First-principles data

Crystal & Space group & System & Functional & Remark & Result & measured \\
\hline
body-centered tetragonal zinc oxide & - & - & DFT (PBE) & doubtful & average high-frequency dielectric constant 5.167 & ZnO (wurtzite, P63mc): electronic permittivity = 3.75 \\
magnesium oxide & - & - & DFT (PBE) & - & average high-frequency dielectric constant 3.212 & electronic permittivity = 3.01 (295 K, from oscillator fit to reflectance, infrared reflectance) \\
gallium(II) sulfide & P-6m2, no. 187 & +3% equibiaxial strain in (0001) & PBE+D3(BJ) & doubtful & average high-frequency dielectric constant 6.763; directionally averaged long-wavelength refractive index 2.601 & unstrained GaS (P63/mmc): refractive index = 2.715 (at 633 nm); unstrained GaS (hexagonal, P63/mmc): electronic permittivity = 5.3 (along c) \\
zinc-blende MgSe & F-43m & - & DFT (PBEsol) & - & average high-frequency dielectric constant 4.730; directionally averaged long-wavelength refractive index 2.175; refractive index difference ne − no 0.000 & MgSe (phase not stated): refractive index = 2.44 (at 589 nm); MgSe (rock-salt, Fm-3m): electronic permittivity = 5.95 \\
lithium fluoride & - & - & DFT (PBE) & - & average high-frequency dielectric constant 2.045; directionally averaged long-wavelength refractive index 1.430; refractive index difference ne − no 0.000 & electronic permittivity = 1.92, refractive index = 1.39 (average index) \\
Ga₂AlPAs₂ & P3m1, no. 156 & -1.5% equibiaxial strain in (11-20) & DFT (PBEsol) & doubtful & average high-frequency dielectric constant 11.19; directionally averaged long-wavelength refractive index 3.345 & - \\
GaAl₃O₆ & R-3, no. 148 & - & PBEsol+D3(BJ) & - & average high-frequency dielectric constant 3.358; directionally averaged long-wavelength refractive index 1.832; refractive index difference ne − no -0.079 & - \\
ZrSiC₂ & P3m1, no. 156 & +0.8% equibiaxial strain in (0001) & DFT (r2SCAN) & - & average high-frequency dielectric constant 12.58; directionally averaged long-wavelength refractive index 3.547 & - \\
strontium titanate & Amm2, no. 38 & - & DFT (PBEsol) & - & average high-frequency dielectric constant 6.243; directionally averaged long-wavelength refractive index 2.499 & SrTiO3 (Pm-3m): refractive index = 2.41 (visible light); SrTiO3 (cubic perovskite, Pm-3m): electronic permittivity = 5.1 (single crystal, ellipsometry) \\
Cd₃S₂Se & P3m1, no. 156 & - & DFT (PBEsol) & doubtful & average high-frequency dielectric constant 7.041; directionally averaged long-wavelength refractive index 2.654 & - \\
Al2TeSe & R3m & - & PBE+D3(BJ) & doubtful & average high-frequency dielectric constant 7.697; directionally averaged long-wavelength refractive index 2.774 & - \\
YSc2InN4 & I-4m2 & -2% uniaxial strain along [110] & DFT (PBEsol) & doubtful & average high-frequency dielectric constant 10.82; directionally averaged long-wavelength refractive index 3.290 & - \\
Sc₂InAlN₄ & Cm, no. 8 & at p = 10 GPa & r2SCAN+D3(BJ) & - & average high-frequency dielectric constant 7.612 & - \\
CsAu3SbCl & P3m1 & - & DFT (PBE) & doubtful & average high-frequency dielectric constant 9.666 & - \\
Sc₂NbSbO₈ & Cm, no. 8 & - & r2SCAN+D3(BJ) & - & average high-frequency dielectric constant 3.993; directionally averaged long-wavelength refractive index 1.998 & - \\
lithium indium oxide & P4/nmm, no. 129 & - & PBE+D3(BJ) & doubtful & average high-frequency dielectric constant 4.616 & - \\
cubic boron arsenide & F-43m, no. 216 & - & DFT (r2SCAN) & - & average high-frequency dielectric constant 9.318; directionally averaged long-wavelength refractive index 3.053; refractive index difference ne − no 0.000 & refractive index = 3.29 (zincblende, 298 K) \\
Li₂TaNbO₆ & R3, no. 146 & at p = 2 GPa & DFT-LDA & - & average high-frequency dielectric constant 5.386; directionally averaged long-wavelength refractive index 2.321; refractive index difference ne − no 0.009 & - \\
Y₂CdS₄ thiospinel & - & (001) biaxial strain, ε∥ = +1%, ε⊥ = 0 & r2SCAN+D3(BJ) & - & average high-frequency dielectric constant 5.485; directionally averaged long-wavelength refractive index 2.342 & - \\
anatase TiO2 & I41/amd & - & DFT (PBEsol) & - & average high-frequency dielectric constant 6.727; directionally averaged long-wavelength refractive index 2.594; refractive index difference ne − no -0.107 & electronic permittivity = 6.25 (anatase, at 600 nm), refractive index = 2.554 (anatase, at 589 nm), size of the birefringence = 0.073 (anatase, at 589 nm) \\
lithium hydroxide & P4/nmm, no. 129 & uniaxial strain ∥ [100]: -0.75% & DFT-LDA & - & average high-frequency dielectric constant 2.427; directionally averaged long-wavelength refractive index 1.558 & unstrained LiOH (P4/nmm): refractive index = 1.464 \\
aluminum nitride & - & under uniaxial strain of -2.4% in the [11-20] direction, other dimensions fixed & DFT (PBE) & - & average high-frequency dielectric constant 4.486 & unstrained AlN (P63mc): electronic permittivity = 4.6 \\
wurtzite gallium phosphide & - & +3% equibiaxial strain in (0001) & DFT (PBE) & doubtful & average high-frequency dielectric constant 10.84; directionally averaged long-wavelength refractive index 3.293 & unstrained GaP (F-43m): electronic permittivity = 9.04 (300 K); unstrained GaP (sphalerite, F-43m): refractive index = 3.2 \\
aluminum arsenide & - & - & DFT (r2SCAN) & - & average high-frequency dielectric constant 8.208; directionally averaged long-wavelength refractive index 2.865; refractive index difference ne − no 0.000 & electronic permittivity = 8.16, refractive index = 3.1 (approximate) \\